formula; space group; case; functional; remark; result; experiment
ilmenite-type LiNbO3; R-3; -; optB86b-vdW; -; atomic volume 11.1 Å³/atom; volume = 11.26 Å³/atom (diffraction)
MgMo2Rh3; P4/mmm; -; SevenNet-l3i5 (machine-learned potential); -; softest optical mode frequency at q = 0 (negative if unstable) 75.73 cm^-1; -
YAu5; #191; on the lattice of YZn5; DFT (r2SCAN); -; product of resistivity and electron mean free path along the c direction 8.234 10⁻¹⁶ Ω m²; -
strontium tin oxide; #167; -; DFT (PBEsol); without LO-TO splitting; top zone-centre optical mode 733 cm^-1; -
Ba2ZrTiO6; Fm-3m; -; DFT (r2SCAN); -; "crystal density 6.162 g cm⁻³; average distance from each atom to its closest neighbor 2.181 Å; a-axis length 8.190 Å; average distance between Ti and its 6 nearest neighbours 1.988 Å; average distance between Zr and its 6 nearest neighbours 2.108 Å"; -
Cs3RbS2; P-4m2; at 0.5 GPa; DFT (r2SCAN); -; "a-axis length 5.652 Å; unit cell dimension c 7.991 Å; crystal density 3.567 g cm⁻³; average distance from each atom to its closest neighbor 3.451 Å; shortest center-to-vertex distance in the Cs coordination polyhedron 3.432 Å; longest Cs bond length in the first coordination shell 3.490 Å"; -
Li2InYSe4; #10; -; WC; -; atomic volume 21.8 Å³/atom; -
Cs4Sr4AsPBi2; #107; -; hybrid DFT (HSE06); -; softest optical mode frequency at q = 0 (negative if unstable) 18.41 cm^-1; -
SrHg2Ge2; #139; on the lattice of SrHg2In2; PBEsol+D3(BJ); -; density of states N(E) averaged over approximately E_F ± 0.2 eV 0.332 states/eV per atom; -
PbHgSTe; #25; -; hybrid DFT (HSE06); -; calculated E_g 1.20 eV; -
Sr4Mg2BiAsSb2; #6; on the lattice of Ba4Mg2BiAsSb2; DFT (r2SCAN); without LO-TO splitting; top zone-centre optical mode 261 cm^-1; -
BeCu2Br4; #121; -; hybrid DFT (HSE06); -; atomic volume 24.8 Å³/atom; -